crystal  symmetry  case  functional  remark  theoretical minimum direct band gap [eV]  measured
beta-K2SO4-type Tl2SeO4  -  -  r2SCAN+D3  D3 may have made this false  3.82  -
rock-salt AgCl  No. 225  -  SCAN  -  3.53  smallest direct gap = 5.15 eV (single crystal, direct transition at zone centre)
alpha-GaF3  -  on the r2SCAN structure  HSE06 with spin-orbit coupling  -  7.76  band gap = 9.8 eV
BaCuTeF  No. 129  on the r2SCAN structure  r2SCANh  -  1.87  band gap = 2.3 eV (P4/nmm, 298 K, bulk)
alpha-NaFeO2-type KBiSe2  -  on the r2SCAN+rVV10 structure  CAM-B3LYP  -  4.43  KBiSe2 (alloy, Fm-3m): band gap = 0.84 eV (diffuse reflectance)
ZnAl2O4 spinel  -  on the r2SCAN structure  CAM-B3LYP  -  9.34  -
rhombohedral Cs4PbBr6  -  on the r2SCAN+rVV10 structure  G₀W₀@r2SCAN, plus r2SCAN's shift by spin-orbit coupling  -  5.40  optical gap = 3.6 eV (powder, 295 K, diffuse reflectance)
alpha-Rh2O3  -  on the r2SCAN structure  HSE06 hybrid DFT  -  2.71  Rh2O3 (III, Pbca): band gap = 1.2 eV
cubic PbF2  -  -  B3LYP  -  6.28  band gap = 5.0 eV (cubic)
double perovskite Sr2YTaO6  -  -  r2SCAN+rVV10, corrected for spin-orbit coupling  -  4.43  optical gap = 4.7 eV (at room temperature, from the onset of optical absorption)
Cs2HgSn3S8 (cesium mercury tin sulfide)  No. 19  on the r2SCAN+rVV10 structure  r2SCANh  -  2.61  band gap = 2.72 eV (orthorhombic)
tetragonal KHF2  -  -  r2SCANh  -  9.09  -
cubic Hf3N4  No. 220  -  SCAN  -  1.24  band gap = 2.05 eV (soft X-ray absorption and emission spectroscopy)
YInO3 (yttrium indium oxide)  No. 185  -  HSE06 hybrid DFT  -  3.91  -
α-Zn3P2  No. 137  on the r2SCAN structure  DD-r2SCANH with spin-orbit coupling  -  1.13  band gap = 1.5 eV
chalcopyrite AgInTe2  -  on the r2SCAN+rVV10 structure  HSE06 with spin-orbit coupling  -  0.75  smallest direct gap = 1.12 eV (300 K, absorption)
rock-salt KBr  Fm-3m  -  HSE06+D3  -  5.76  band gap = 7.5 eV
TlGaTe2 (thallium gallium telluride)  No. 140  -  r2SCANh  -  1.27  -
Zn2MoO4(TeO3)  No. 4  -  BLYP  -  3.35  -
RbBa2P5O15  No. 7  -  r2SCAN0  -  8.35  -
scheelite-type NaIO4  No. 88  -  B3LYP  -  4.16  -
rutile MnF2  -  -  r2SCAN0  -  6.11  band gap = 9.0 eV (rutile)
half-Heusler TiPtSn  F-43m  -  PBE+D3  -  1.52  -
cubic perovskite SrTiO3  -  -  PBE0  -  4.46  smallest direct gap = 3.85 eV (spectroscopic ellipsometry at room temperature)